First-principles data

ruthenium cobalt nickel silicide RuCo₂NiSi₈ [P4/mmm] by GFN1-xTB (tight binding) (remark: doubtful: it relaxed to a cell whose proportions differ from the given one's by over 8%) => elastic constant C44 47.81 GPa, Poisson's ratio (Hill average) 0.395, longitudinal speed of sound in a polycrystal 6.048 km/s, transverse speed of sound in a polycrystal 2.522 km/s, elastic Debye temperature 346.3 K
BaTeSe [Fmmm], +1% biaxial strain in the (010) plane, other dimensions held by PET-OMat-S (machine-learned potential) => energy relative to the unstrained cell 1.787 meV/atom, mean in-plane stress, positive in tension 0.772 GPa
GeO₂ [P6₄22] by PET-OMat-S (machine-learned potential) => volume 16.8 Å³/atom; vs experimental value: GeO2 (P42/mnm): volume = 9.20 Å³/atom (diffraction)
hexagonal BaCl₂, uniaxial [0001] strain of -1% by DFT-PBEsol => lowest optical phonon at the zone centre (negative if imaginary) 46.05 cm⁻¹, mean electronic relative permittivity 3.403
rock-salt ZrN, biaxial ε_∥ = -3%, (001) plane by DFT-PBEsol => volume 11.2 Å³/atom; vs experimental value: unstrained ZrN (Fm-3m): volume = 11.99 Å³/atom (diffraction)
α-GaN, biaxial ε_∥ = -1%, (0001) plane by HSE06+D3(BJ) => calculated band gap 3.04 eV; vs experimental value: unstrained GaN (wurtzite, P63mc): band gap = 3.5 eV (300 K)
lithium magnesium cadmium oxide LiMg₂Cd₃O₈ [R3m] by DFT-PBEsol => density 4.994 g/cm³, mean distance to the nearest neighbour 2.046 Å, lattice constant a 6.352 Å, lattice constant c 14.87 Å, mean distance from the Cd site to its 6 nearest neighbours 2.188 Å
NaNbO3 [Pm-3m] by DFT-PBEsol => volume 12.3 Å³/atom; vs experimental value: volume = 12.24 Å³/atom (diffraction)